First-principles data

Compound & Space group & System & Theory & Volume [Å³/atom] & experiment \\
\hline
Sr$_{2}$MnO$_{4}$ & I4/mmm & - & r2SCAN & 12.8 & volume = 12.80 Å³/atom (diffraction) \\
Cs2Pb2Te3 & C2/c & - & r²SCAN+rVV10 & 42.8 & - \\
Ti2ZnC & P63/mmc & - & LDA & 13.0 & - \\
V$_{48}$ON$_{30}$ & R$\bar{3}$ & NM calculation & r2SCAN & 9.8 & - \\
Y$_{3}$MoO$_{6}$ & R$\bar{3}$ & - & r²SCAN+U & 14.2 & - \\
TlGaTe$_{2}$ & I4/mcm & - & r2SCAN & 31.8 & volume = 30.48 Å³/atom (diffraction) \\
Pb15HgO16 & Cm & - & HSE06+D3 & 18.5 & - \\
V$_{5}$Si & Cmmm & - & PBEsol & 12.8 & - \\